Computed values

orthorhombic BaCl2F2Sr in No. 74 was studied in DFT (LDA), where its hole mass (harmonic mean over directions) equals 1.374 m_e, its shear modulus (Hill average) equals 24.45 GPa, its Young's modulus (Hill average) equals 64.32 GPa, its highest zone-centre vibration of the computed cell equals 323.0 cm⁻¹, its energy of mixing from SrFCl and BaFCl in the P4/nmm structure equals 13.96 meV/atom and its Poisson's ratio (Hill average) equals 0.315.

Within SevenNet-0+D3(BJ) (machine-learned potential), a two-dimensional structure of monoclinic MoS5SeW2 in No. 8 (2-layer) is found to have a cleavage energy of 0.5 J/m2.

Within DFT-r2SCAN, the (110) facet of monoclinic C3Nb4V2 in No. 12 (12.0-Å-thick slab) is found to have a work function of 3.1 eV.

An I atom occupying a Te lattice site (I(Te)) (site 4 of 4) in trigonal MoSTe in No. 156 (with 8.33% iodine) was studied in PBE+D3(BJ), where its density of states within about 0.4 eV of the Fermi level equals 0.177 states/eV per atom.

Within WC, a Si atom occupying an As lattice site (Si(As)) (site 2 of 2) in orthorhombic As2KMg2Na in No. 25 (biaxial ε∥ = -1.5% on (100), doping level 1/8) (remark: doubtful) is found to have a net spin moment of the cell of 0.333 μB and a largest spin moment on one atom of 0.132 μB.

The (110) facet of diamond-cubic germanium (H-terminated 10.1 Å slab) was studied in PET-OMat-S (machine-learned potential), where its surface energy relative to the bulk and H2 molecules equals 0.261 J/m².

Within SCAN, the (010) facet of cotunnite-type calcium hydride in No. 62 (7.1-Å-thick slab) (remark: doubtful: it includes the strain energy of another functional's geometry) is found to have a surface energy of 0.7 J/m2.

The (110) facet of tetragonal FHNa2 in No. 123 (7.0-Å-thick slab) was studied in PBEsol+D3(BJ) (remark: doubtful: it includes the strain energy of another functional's geometry), where its surface energy equals 0.5 J/m2.

simple cubic selenium was studied in AM05, where its density of states within about 0.4 eV of the Fermi level equals 0.490 states/eV per atom.

Within PBE0@PBE, a two-dimensional structure of PtSe4Sn is found to have an electron affinity of 4.1 eV.

Within DFT-PBEsol, a Pb atom occupying an Al lattice site (Pb(Al)) (site 2 of 2) in rhombohedral Al2GaInO6 in No. 146 (sublattice concentration 1/8) is found to have a net spin moment of the cell of 0.926 μB and a largest spin moment on one atom of 0.236 μB.

The (11-20) facet of wurtzite magnesium oxide (6.6-Å-thick slab) was studied in vdW-DF-C09, where its calculated smallest direct gap equals 3.156 eV. Measurements on bulk MgO (Fm-3m) find a band gap of 7.8 eV.